Crystal; Symmetry; System; Method; Result; experimental value
brownmillerite Sr2In2O5; Ima2; -; DFT-r2SCAN; formation enthalpy -2.36 eV/atom; -
orthorhombic antiperovskite Sr₃SiO; -; -; DFT-HSE06; computed energy gap 0.77 eV; band gap = 0.84 eV (powder, diffuse reflectance)
BaCuSi; #194; (101̄3) slab; r2SCAN+rVV10; surface energy per unit area 0.79 J m⁻²; -
Zn2BeS3; Cc; (30-1) surface; r2SCAN+rVV10; surface energy per unit area 0.67 J m⁻²; -